Simulation summary

Calculations on a B_Ga center (next to 1 As and 3 P) in InGa3P3As in Amm2, no. 38 (substituted fraction x = 1/12) with DD-r2SCANH yield a calculated largest Eg near the Fermi energy of 1.661 eV and a calculated highest occupied to lowest unoccupied eigenvalue gap of 1.661 eV. With RS-DDH, we obtain for a neutral V_P center in AsP3 in R3, no. 146 (periodic cell with 36 atoms) a calculated largest Eg near the Fermi energy of 0.611 eV, a calculated highest occupied to lowest unoccupied eigenvalue gap of 0.611 eV, a cell spin magnetic moment of 1 μ_B and a maximum local spin moment of 0.252 μ_B. Measurements on undoped SnGeS3 (P21/c) find a band gap of 2.23 eV. Calculations on a Se_S center (site 2 of 3) in SnGeS3 in P2_1/c, no. 14 (substituted fraction x = 1/24) with DFT-HSE06 yield a calculated largest Eg near the Fermi energy of 2.124 eV and a calculated highest occupied to lowest unoccupied eigenvalue gap of 2.124 eV. With DFT-HSE06, we obtain for In2GaN3 in P31m, no. 157 a calculated largest Eg near the Fermi energy of 1.258 eV and a calculated highest occupied to lowest unoccupied eigenvalue gap of 1.258 eV. In the lab, undoped Sr2MgSi2O7 (P-421m) shows an optical gap of 7.0 eV (roughly, between 10 K and room temperature, from the excitation spectra of Eu²⁺). With evGW@r2SCAN, we obtain for Ca substituting for Mg in Sr-åkermanite (Sr2MgSi2O7) in P-421m (1 in 4) a calculated largest Eg near the Fermi energy of 7.620 eV and a calculated highest occupied to lowest unoccupied eigenvalue gap of 7.620 eV. With DFT-HSE06, we obtain for a Cd_In center (site 3 of 3) in In6AlSb7 in P1, no. 1 (substituted fraction x = 1/12) a calculated largest Eg near the Fermi energy of 0.593 eV and a calculated highest occupied to lowest unoccupied eigenvalue gap of 0.000 eV. Calculations on a neutral Cs_Ag center in Cs2AgAs in Cmcm, no. 63 (periodic cell with 32 atoms) with DFT-HSE06 yield a calculated largest Eg near the Fermi energy of 1.287 eV and a calculated highest occupied to lowest unoccupied eigenvalue gap of 1.287 eV. In experiments on undoped MgGeP2 (sphalerite, F-43m), the band gap is 2.0 eV. With DFT-r2SCAN, we obtain for Bi substituting for P in MgGeP2 in I-42d (1 in 20) a calculated largest Eg near the Fermi energy of 1.536 eV and a calculated highest occupied to lowest unoccupied eigenvalue gap of 1.536 eV. Calculations on CdZnO2 in Cm, no. 8 with DFT-HSE06 yield a calculated largest Eg near the Fermi energy of 1.486 eV and a calculated highest occupied to lowest unoccupied eigenvalue gap of 1.486 eV. Calculations on S substituting for Te (next to 3 Pb and 3 Sn) in MgPb3Sn2Te6 in P-1 (1 in 18) with GAM yield a calculated largest Eg near the Fermi energy of 0.727 eV and a calculated highest occupied to lowest unoccupied eigenvalue gap of 0.727 eV. Experiment gives undoped MoO3 (Pnma) a band gap of 2.9 eV (direct). With r2SCAN+rVV10, we obtain for Ge substituting for Mo in MoO3-II in P21/m (1 in 8) a calculated largest Eg near the Fermi energy of 1.097 eV and a calculated highest occupied to lowest unoccupied eigenvalue gap of 1.097 eV. With DFT-PBEsol, we obtain for a neutral V_Zn center (site 8 of 8) in Zn8S3Se4Te in Pm, no. 6 (periodic cell with 32 atoms) a calculated largest Eg near the Fermi energy of 1.212 eV and a calculated highest occupied to lowest unoccupied eigenvalue gap of 0.000 eV. With DD-RSH-CAM, we obtain for Te substituting for I (site 3 of 3) in CuInBrI3 in P1 (1 in 15) (remark: doubtful) a calculated largest Eg near the Fermi energy of 2.462 eV. In the lab, SrTiO3 (I4/mcm) shows a band gap of 3.25 eV (perovskite, single crystal, 8 K, time-gated photoluminescence). With DFT-HSE06, we obtain for antiferrodistortive strontium titanium oxide a calculated largest Eg near the Fermi energy of 3.353 eV and a calculated highest occupied to lowest unoccupied eigenvalue gap of 3.353 eV. With DFT-HSE06, we obtain for a Pb_Ag center in Ag2BiAlS4 in Pmn2_1, no. 31 (substituted fraction x = 1/8) a calculated largest Eg near the Fermi energy of 1.417 eV and a calculated highest occupied to lowest unoccupied eigenvalue gap of 0.000 eV. With DFT-HSE06, we obtain for a neutral Zn_Mg center in Mg2HgZn2Te5 in Imm2, no. 44 (periodic cell with 30 atoms) a calculated largest Eg near the Fermi energy of 1.673 eV and a calculated highest occupied to lowest unoccupied eigenvalue gap of 1.673 eV. Calculations on M'-LuTaO4 in P2/c with DD-r2SCANH yield a calculated largest Eg near the Fermi energy of 6.673 eV and a calculated highest occupied to lowest unoccupied eigenvalue gap of 6.673 eV. Experimentally, undoped MgZnGa4O8 (alloy, Fd-3m) has a band gap of 4.75 eV (optical absorption). Calculations on a neutral O vacancy (next to 3 Ga and 1 Zn) in MgZnGa4O8 in C2/m (28-atom cell) with DD-RSH-CAM yield a calculated largest Eg near the Fermi energy of 3.362 eV and a calculated highest occupied to lowest unoccupied eigenvalue gap of 3.362 eV. With DFT-HSE06, we obtain for Be3ZnTe4 in P-43m a calculated largest Eg near the Fermi energy of 2.678 eV and a calculated highest occupied to lowest unoccupied eigenvalue gap of 2.678 eV. Calculations on a neutral Li_i center in LaBrI2 in P2_1/m, no. 11 (periodic cell with 32 atoms) with DFT-HSE06 (remark: doubtful: the run may have ended in a false, metastable or unconverged electronic or spin state) yield a calculated largest Eg near the Fermi energy of 3.346 eV, a cell spin magnetic moment of 0.000 μ_B and a maximum local spin moment of 0.000 μ_B. Calculations on Mg substituting for Ag in AgC4N3 in Cm (1 in 4) with OFR2 yield a calculated largest Eg near the Fermi energy of 2.041 eV and a calculated highest occupied to lowest unoccupied eigenvalue gap of 0.000 eV. Calculations on CdHg2ZnTe4 in R3m, no. 160 with r2SCAN0 yield a calculated largest Eg near the Fermi energy of 1.394 eV and a calculated highest occupied to lowest unoccupied eigenvalue gap of 1.394 eV. With ωB97X, we obtain for Ga6P2AsSb3 in P1, no. 1 a calculated largest Eg near the Fermi energy of 4.971 eV and a calculated highest occupied to lowest unoccupied eigenvalue gap of 4.971 eV. With MVS, we obtain for orthorhombic potassium niobium oxide a calculated largest Eg near the Fermi energy of 2.602 eV and a calculated highest occupied to lowest unoccupied eigenvalue gap of 2.602 eV.